DFT results

r2SCAN run on Mo2MnC2 [No. 63] finished: highest magnetic moment on any atom = 2.52 Bohr magnetons, saturation magnetic polarisation J_s = 0.00 T, modulus of the electron spin polarization P(E_F) = 0.00 %, magnetic energy difference ΔE = E_other − E_FM (lowest-energy other order) = -24 meV per magnetic atom
r2SCAN+U+rVV10 run on LaCu2O4 [No. 15] (remark: the magnetic order is undecided) finished: highest magnetic moment on any atom = 0.63 Bohr magnetons, saturation magnetic polarisation J_s = 0.14 T, magnetic energy difference ΔE = E_other − E_FM (lowest-energy other order) = 1 meV per magnetic atom
r2SCAN run on Ac2CuO4 [No. 139] finished: highest magnetic moment on any atom = 0.50 Bohr magnetons, saturation magnetic polarisation J_s = 0.00 T, magnetic energy difference ΔE = E_other − E_FM (lowest-energy other order) = -98 meV per magnetic atom
r2SCAN run on TiHg [No. 129] finished: highest magnetic moment on any atom = 0.65 Bohr magnetons, saturation magnetic polarisation J_s = 0.00 T, modulus of the electron spin polarization P(E_F) = 0.00 %, magnetic energy difference ΔE = E_other − E_FM (lowest-energy other order) = -10 meV per magnetic atom
r2SCAN+rVV10 run on RuReSiO8 [No. 20] finished: highest magnetic moment on any atom = 1.29 Bohr magnetons, saturation magnetic polarisation J_s = 0.00 T, magnetic energy difference ΔE = E_other − E_FM (lowest-energy other order) = -132 meV per magnetic atom
r2SCAN run on Ta3Co3GaSn2 [Imm2] (remark: the magnetic order is undecided) finished: highest magnetic moment on any atom = 0.49 Bohr magnetons, saturation magnetic polarisation J_s = 0.00 T, modulus of the electron spin polarization P(E_F) = 0.00 %, magnetic energy difference ΔE = E_other − E_FM (lowest-energy other order) = 0.0 meV per magnetic atom
r2SCAN+U+rVV10 run on Co6O7 [No. 12] finished: highest magnetic moment on any atom = 2.67 Bohr magnetons, saturation magnetic polarisation J_s = 0.00 T
r2SCAN run on CmGe26Si26P [R3m] finished: highest magnetic moment on any atom = 6.66 Bohr magnetons, saturation magnetic polarisation J_s = 0.00 T, magnetic energy difference ΔE = E_other − E_FM (lowest-energy other order) = -1 meV per magnetic atom
r2SCAN run on CoNiB2 [No. 38] finished: highest magnetic moment on any atom = 0.67 Bohr magnetons, saturation magnetic polarisation J_s = 0.00 T, modulus of the electron spin polarization P(E_F) = 0.00 %, magnetic energy difference ΔE = E_other − E_FM (lowest-energy other order) = -24 meV per magnetic atom
r2SCAN run on BaMn2Co4Ge2 [No. 123] (remark: the magnetic order is undecided) finished: highest magnetic moment on any atom = 3.24 Bohr magnetons, saturation magnetic polarisation J_s = 0.87 T, modulus of the electron spin polarization P(E_F) = 2 %, magnetic energy difference ΔE = E_other − E_FM (lowest-energy other order) = 0.0 meV per magnetic atom
r2SCAN run on NaZr6C2 [No. 166] (remark: the magnetic order is undecided) finished: highest magnetic moment on any atom = 0.14 Bohr magnetons, saturation magnetic polarisation J_s = 0.03 T, modulus of the electron spin polarization P(E_F) = 9 %
r2SCAN run on Ni6PtSi [Fm-3m] finished: highest magnetic moment on any atom = 0.60 Bohr magnetons, saturation magnetic polarisation J_s = 0.46 T, modulus of the electron spin polarization P(E_F) = 30 %, magnetic energy difference ΔE = E_other − E_FM (lowest-energy other order) = 33 meV per magnetic atom
r2SCAN run on Nb11VSi11B [No. 44] (remark: the magnetic order is undecided) finished: highest magnetic moment on any atom = 0.29 Bohr magnetons, saturation magnetic polarisation J_s = 0.01 T, modulus of the electron spin polarization P(E_F) = 6 %, magnetic energy difference ΔE = E_other − E_FM (lowest-energy other order) = -1 meV per magnetic atom
r2SCAN run on Ag4FeIr3(SO4)8 [No. 12] (remark: the magnetic order is undecided) finished: highest magnetic moment on any atom = 3.92 Bohr magnetons, saturation magnetic polarisation J_s = 0.10 T, magnetic energy difference ΔE = E_other − E_FM (lowest-energy other order) = 0.0 meV per magnetic atom
r2SCAN run on Sc3MgB4F [P3m1] (remark: the magnetic order is undecided) finished: highest magnetic moment on any atom = 0.06 Bohr magnetons, saturation magnetic polarisation J_s = 0.02 T, modulus of the electron spin polarization P(E_F) = 1 %
r2SCAN run on ordered Mn2Ge0.5Si0.5 [No. 10] finished: highest magnetic moment on any atom = 3.41 Bohr magnetons, saturation magnetic polarisation J_s = 0.00 T, modulus of the electron spin polarization P(E_F) = 0.00 %
r2SCAN run on Mn7Pt24Bi [No. 221] (remark: the magnetic order is undecided) finished: highest magnetic moment on any atom = 4.20 Bohr magnetons, saturation magnetic polarisation J_s = 0.57 T, modulus of the electron spin polarization P(E_F) = 13 %, magnetic energy difference ΔE = E_other − E_FM (lowest-energy other order) = -1 meV per magnetic atom
r2SCAN+rVV10 run on Sr2Hf3Zn7 [No. 166] (remark: the magnetic order is undecided) finished: highest magnetic moment on any atom = 0.04 Bohr magnetons, saturation magnetic polarisation J_s = 0.01 T, modulus of the electron spin polarization P(E_F) = 4 %
r2SCAN run on Fe4Pd4B [No. 139] finished: highest magnetic moment on any atom = 3.39 Bohr magnetons, saturation magnetic polarisation J_s = 1.25 T, modulus of the electron spin polarization P(E_F) = 61 %, magnetic energy difference ΔE = E_other − E_FM (lowest-energy other order) = 37 meV per magnetic atom
r2SCAN+rVV10 run on GdCu8Cd3GaGe3Te4Se12 [No. 8] (remark: the magnetic order is undecided) finished: highest magnetic moment on any atom = 6.99 Bohr magnetons, saturation magnetic polarisation J_s = 0.11 T, magnetic energy difference ΔE = E_other − E_FM (lowest-energy other order) = -1 meV per magnetic atom
HSE06 run on Fe2O3 [No. 206] finished: highest magnetic moment on any atom = 4.01 Bohr magnetons, saturation magnetic polarisation J_s = 0.00 T; vs lab value: ordered moment = 3.65 μB (for Fe, 10 K, neutron powder diffraction); Fe2O3 (maghemite (γ)): saturation magnetisation = 0.5 T
r2SCAN run on Ta2VCo3 [No. 194] (remark: the magnetic order is undecided) finished: highest magnetic moment on any atom = 0.31 Bohr magnetons, saturation magnetic polarisation J_s = 0.19 T, modulus of the electron spin polarization P(E_F) = 26 %, magnetic energy difference ΔE = E_other − E_FM (lowest-energy other order) = 2.4 meV per magnetic atom
HSE06 run on Ca3Mg21Mn4O32 [No. 65] finished: highest magnetic moment on any atom = 2.66 Bohr magnetons, saturation magnetic polarisation J_s = 0.00 T, magnetic energy difference ΔE = E_other − E_FM (lowest-energy other order) = -2 meV per magnetic atom
r2SCAN+rVV10 run on SnNbS3 [No. 2] finished: highest magnetic moment on any atom = 0.37 Bohr magnetons, saturation magnetic polarisation J_s = 0.00 T, modulus of the electron spin polarization P(E_F) = 0.00 %, magnetic energy difference ΔE = E_other − E_FM (lowest-energy other order) = -16 meV per magnetic atom